Computed values

WC gives CdPbCl6 [R-3] a computed smallest direct gap of 1.119 eV.
MS-B86bl gives InNaO2 [R-3m, No. 166] (-0.8% [1-100] uniaxial strain) a computed smallest direct gap of 2.317 eV. Measurements on unstrained InNaO2 (rhombohedral delafossite, R-3m) find a band gap of 3.9 eV (powder, diffuse reflectance spectroscopy).
r²SCAN predicts that Br6KPb2Tl [R3, No. 146] has a computed smallest direct gap of 2.917 eV.
r²SCAN+SOC gives M-fergusonite LuNbO4 (under uniaxial strain of +2% in the [010] direction, other dimensions fixed) a computed smallest direct gap of 4.152 eV.
HSE gives CdPb2Se4Sn [R3m, No. 160] a computed smallest direct gap of 0.680 eV.
PBE0 predicts that Cd2K2SSeTe [Cm, No. 8] has a computed smallest direct gap of 2.837 eV.
rVV10 gives C14H16Cl2N2O6 [P-1, No. 2] (under 2 GPa pressure) a computed smallest direct gap of 1.373 eV.
DD-r²SCANH predicts that rhombohedral FOY has a computed smallest direct gap of 7.993 eV. Experiment gives FOY (R-3m) a band gap of 7.2 eV (powder).
r²SCAN gives cubic antiperovskite Ca3GeO (under 1 GPa pressure) a computed smallest direct gap of 0.223 eV. In the lab, Ca3GeO (Imma) at ambient pressure shows a band gap of 0.8 eV (powder, diffuse reflectance).
HSE predicts that ordered In0.8Al0.2N [Cm, No. 8] (-0.5% (001) biaxial strain) has a computed smallest direct gap of 1.112 eV.
DD-PBE0 predicts that O2TeY2 [I4/mmm, No. 139] (+1% (110) biaxial strain) has a computed smallest direct gap of 3.125 eV.
PBE0@PBE predicts that CuAu-ordered InGaP2 [P-4m2] (+2.4% biaxial strain in the (001) plane) has a computed smallest direct gap of 2.213 eV. Experiment gives unstrained Ga0.5In0.5P (alloy, F-43m) a band gap of 1.85 eV (direct).
vdW-DF2 gives ordered AlSeBr0.25Cl0.25I0.5 [P1, No. 1] (with the lattice vectors of Al4Te4BrClI2) a computed smallest direct gap of 1.688 eV.
GGA-PBEsol gives AgLaPbS2Se [Cmcm, No. 63] a computed smallest direct gap of 1.635 eV.
HSEsol gives Cs2LuScTe4 [R-3m, No. 166] a computed smallest direct gap of 2.296 eV.
DSH predicts that Cl6InPbSc [P312, No. 149] has a computed smallest direct gap of 5.111 eV.
HSE gives AgPS [Pnma] (at 0.5 GPa) a computed smallest direct gap of 1.052 eV.
LAK predicts that BiCsO5Sr2 [Immm, No. 71] has a computed smallest direct gap of 1.746 eV.
PBE0 gives La2LiNbO6 [R3, No. 146] a computed smallest direct gap of 6.125 eV.
rVV10 gives Xe [P63/mmc, No. 194] a computed smallest direct gap of 5.729 eV. Measurements on Xe (solid, Fm-3m) find a band gap of 9.3 eV (55 K).
WC gives Hg2SnTe4Zn [R3m, No. 160] a computed smallest direct gap of 0.338 eV.
HSE gives ordered Si0.5Sn0.5 [P3m1, No. 156] (-2.25% (0001) biaxial strain) a computed smallest direct gap of 1.409 eV.
M06-2X gives AsB4P2Sb [Pm, No. 6] (under +4.5% shear between [010] and [001]) a computed smallest direct gap of 3.433 eV.
HSE gives chalcopyrite As2CdSn (-0.75% (110) biaxial strain) a computed smallest direct gap of 0.314 eV. As measured, unstrained As2CdSn (I-42d) has a band gap of 0.26 eV.
r²SCAN0 gives ordered In0.25Ga0.75P0.75Sb0.25 [P3m1, No. 156] (remark: doubtful) a computed smallest direct gap of 0.859 eV.
r²SCAN+D3(BJ) predicts that AuCl3 [P21/c, No. 14] (under 0.5 GPa pressure) has a computed smallest direct gap of 1.487 eV.
rVV10 predicts that C3H9ISn [P21/m] (at 1.5 GPa) has a computed smallest direct gap of 3.338 eV.
HSE predicts that MgZn4Se2Te3 [R3m] has a computed smallest direct gap of 1.612 eV.
GLLB-SC gives 2H delafossite AgAlO2 a computed smallest direct gap of 3.695 eV.
DD-RSH-CAM gives O7Pb2Ta2 [Fd-3m, No. 227] (with the lattice vectors of Ca2Ta2O7) a computed smallest direct gap of 2.592 eV.
DD-RSH-CAM gives Ba3ZrTi2O9 [Amm2] (at 6 GPa) a computed smallest direct gap of 4.688 eV.
rVV10 predicts that C10H14O4Pt [P-1, No. 2] ((001)-plane biaxial strain: -2.4%, cell clamped out of plane) has a computed smallest direct gap of 2.298 eV.